Simulation summary

CrFeAs (space group P4/nmm, #129); SevenNet-0 (machine-learned potential) (remark: doubtful: it relaxed to a cell whose proportions differ from the given one's by over 8%); average volume per atom: 13 Å³/atom
lacunar spinel GaNb4Se8, neutral Ga_i center, 26-site supercell, all Δμ = 0 relative to the elemental phases; PBE; ΔEf: 1.5 eV
germanane (germanium monohydride) (space group P-3m1, #164), sheet, 3 layers thick; MS2; electron effective mass m*: 0.07 mₑ
InGaSSe (space group P-6m2), neutral Se vacancy, 32-atom cell, from the pure elements; SevenNet-l3i5+D3(BJ) (machine-learned potential); ΔEf: 1.6 eV
GeSc2Se2Te2(100) surface (space group Imm2, #44), 8.6 Å thick film; PBE; surface energy σ: 0.2 J m⁻²
Cr (elemental chromium) (space group Im-3m, #229); r2SCAN; density of states within about 0.2 eV of the Fermi energy: 0.613 states/eV per atom; ⟨vF⟩: 5.706 10⁵ m/s
HgZnSSe(11-20) surface (space group P3m1, #156), 8.1 Å thick film; PBEsol; ionisation energy: 5.8 eV
MgCr2O4 (magnesium chromite) (space group I4_1/amd, #141); r2SCAN+rVV10; maximum local spin moment: 2.411 μB [experimental value: ordered moment = 1.94 μB (for Cr, neutron diffraction)]
InTe (indium(II) telluride) (space group R3m, #160), sheet, 1-layer-thick film; vdW-DF; electron affinity (EA): 4.2 eV
epsilon-FeSi-type nickel monosilicide; PBE; density of states within about 0.2 eV of the Fermi energy: 0.349 states/eV per atom
GeAs (germanium monoarsenide), Al_Ge center (site 3 of 3) in a sheet, Al doping level: 16.7%; r2SCAN; electron work function: 5.6 eV
rutile tin(IV) oxide(001) surface, 4.9 Å thick film; LDA; electron affinity (EA): 6.1 eV [experimental value: SnO2 (P42/mnm): electron affinity = 4.8 eV]